r2SCAN+SOC gives Ga1 Sc1 Si2 (space group #164) an energy of formation of -0.31 eV per atom.
AM05 gives TiPd2 (space group I4/mmm) a density of states within about 0.2 eV of the Fermi level of 0.698 states/eV per atom and a mean Fermi velocity of 3.277 10⁵ m/s.
rVV10 gives C₂₆H₁₇F₂NO₄ (space group #2) (under 2 GPa) a lattice constant a of 8.871 Å, a lattice constant b of 9.028 Å, a lattice constant c of 11.81 Å, a density of 1.690 g/cm³, a mean distance to the nearest neighbour of 1.175 Å and a shortest distance from O to its first shell of neighbours of 1.221 Å. Experimentally, C26H17F2NO4 (P-1) has a = 9.309, b = 9.593, c = 12.074 Å (single crystal, 173 K, single-crystal X-ray diffraction, on the paper's own axes).
HSE06 predicts that Au1 Fe2 Nb3 (space group #123) (remark: doubtful) has a volume of 16.2 Å³ per atom.
PET-OMat-S (machine-learned potential) predicts that As2 Ga2 In1 N1 (space group #156) has a lowest optical phonon at the zone centre (negative if imaginary) of 29.37 cm⁻¹.
HSE06 gives Al2 C2 Cr1 Ta3 (space group #156) ((0001) biaxial strain, ε = +3%) a calculated band gap of 0.00 eV.
LMBJ predicts that La2 Ni1 O6 Pt1 (space group #12) (moments aligned ↑↑↓) has a largest spin moment on one atom of 1.737 μB.
r²SCAN gives C1 K1 N5 O2 (space group #9) ((001) biaxial strain, ε = -1%) (remark: doubtful) a hole mass (harmonic mean over directions) of 5.254 m_e.
MS2 gives Br6 Mg1 Sb1 Tl1 (space group #162) (remark: doubtful: it includes the strain energy of another functional's geometry) an energy of formation of -1.01 eV per atom.
PET-OMat-S+D3(BJ) (machine-learned potential) predicts that Al2 O6 Te1 (space group #162) has an elastic constant C44 of 204.1 GPa, a Poisson's ratio (Hill average) of 0.208, a longitudinal speed of sound in a polycrystal of 9.038 km/s, a transverse speed of sound in a polycrystal of 5.488 km/s and an elastic Debye temperature of 854.9 K.
PBEsol gives ScAu2Sn (space group R-3m) a calculated band gap of 0.00 eV.
HSE06 predicts that TiMnPtZn (space group I-4m2) (remark: doubtful) has a calculated band gap of 0.39 eV.
HSE06+D3(BJ) gives Nb1 Se6 Te2 W3 (space group #187) (uniaxially strained by +1.6% along [1-100]) a density of states within about 0.4 eV of the Fermi level of 0.196 states/eV per atom.
HSE06 gives Co1 Pt6 W1 (space group #69) a net moment of 0.36 μB per atom.
PBEsol predicts that orthorhombic BaSi2 (space group Pnma) (-0.75% biaxial strain in the (010) plane) has a volume of 27.7 Å³ per atom. Experimentally, unstrained BaSi2 (Pnma) has a volume of 29.03 Å³/atom (diffraction).
r²SCAN gives Ta2Ti2Cu3 (space group P3m1) a lattice constant a of 4.889 Å, a lattice constant c of 4.970 Å, a density of 10.46 g/cm³ and a mean distance to the nearest neighbour of 2.535 Å.
LDA gives hcp copper (space group #194) a density of states within about 0.2 eV of the Fermi level of 0.314 states/eV per atom, a mean Fermi velocity of 9.775 10⁵ m/s, a shear modulus (Hill average) of 61.38 GPa, a Young's modulus (Hill average) of 165.8 GPa, an energy relative to the fcc structure of 9.26 meV/atom and a Poisson's ratio (Hill average) of 0.351. Experimentally, Cu (Fm-3m) has a shear modulus of 46 GPa (99.90% pure) and a Poisson's ratio of 0.35 (298 K). Experimentally, Cu (fcc, Fm-3m) has a Young's modulus of 117 GPa.
r²SCAN gives C9H7Sb3 (space group P-1) a density of states within about 0.4 eV of the Fermi level of 0.068 states/eV per atom.
PET-MAD-S 1.6 (machine-learned potential) predicts that Ag8 In3 Sn1 (space group #160) has a lowest optical phonon at the zone centre (negative if imaginary) of -39.75 cm⁻¹.
r²SCAN gives Al2 Fe1 Sc1 (space group #63) (ferromagnetic (100) planes stacked antiferromagnetically) (remark: doubtful: it includes the strain energy of another functional's geometry) an energy relative to the ferromagnetic start of 23.71 meV per Fe atom.
r²SCAN gives Na1 Ru1 S3 (space group #148) a density of 3.504 g/cm³, a mean distance to the nearest neighbour of 2.451 Å, a lattice constant a of 6.262 Å, a lattice constant c of 18.44 Å and a mean distance from the Na site to its 7 nearest neighbours of 3.090 Å.
PBEsol predicts that ordered Ga₀.₅Al₀.₅P (space group #160) has a volume of 20.3 Å³ per atom.
BLYP predicts that Co3 Mo1 W1 (space group #9) has a density of states within about 0.2 eV of the Fermi level of 0.962 states/eV per atom.
MGGAC gives MgCu2O3 (space group Pmmn) (+2.25% shear strain between [001] and [010]) a density of states within about 0.4 eV of the Fermi level of 0.352 states/eV per atom.
GLLB-SC gives ordered Cd₀.₅Zn₀.₅S (space group #156) ((0001) biaxial strain, ε = +2%) a calculated smallest direct gap of 2.731 eV.
r²SCAN predicts that Cu2HfP2 (space group P-3m1) (-1.5% biaxial strain in the (0001) plane) has a lowest optical phonon at the zone centre (negative if imaginary) of 114.4 cm⁻¹.
HSE06 predicts that AgSbS2 (space group Pnma) (at 3 GPa) has a lattice constant a of 6.062 Å, a lattice constant b of 3.806 Å, a lattice constant c of 15.42 Å, a density of 5.484 g/cm³, a mean distance to the nearest neighbour of 2.457 Å and a mean distance from the Ag site to its 4 nearest neighbours of 2.545 Å. Experimentally, AgSbS2 (miargyrite, C2/c) at ambient pressure has a density of 5.2 g/cm³.
LDA gives Co1 Ir2 Mo1 (space group #38) a net moment of 0.08 μB per atom.
PBEsol predicts that CaLaSe2 (space group P4/mmm) (-0.75% biaxial strain in the (001) plane) has a density of states within about 0.2 eV of the Fermi level of 0.336 states/eV per atom, a mean Fermi velocity of 7.154 10⁵ m/s, an energy relative to the unstrained cell of 1.868 meV/atom and a mean in-plane stress, positive in tension of -1.382 GPa.
TPSS predicts that Li1 O2 Y1 (space group #129) (cell parameters taken from LiBiO₂) (remark: doubtful) has a hole mass (harmonic mean over directions) of 3.042 m_e.
PBEsol gives Au1 Cu1 Y4 Zn2 (space group #25) a volume of 21.5 Å³ per atom.
PBEsol gives LuYAsSb (space group R3m) a bulk modulus of 75 GPa.